* Ag3PdSc4(110) surface [P4/mmm], 9.4 Å thick: HSE03 electron work function 3.53 eV
* MgBaGe [P2_13]: hybrid DFT (HSE06) average volume per atom 32.1 Å3/atom; vs experiment: MgBaGe (P4/nmm): volume = 28.42 Å³/atom (diffraction)
* Co2NiGa3 [P-3m1]: SevenNet-0 (machine-learned potential) bulk modulus B 174 GPa
* GaAuZr4 [P4/mcc], neutral gallium monovacancy (V(Ga)), 24-atom cell, chemical potentials of the pure elements: DFT (PBEsol) E_f 2.72 eV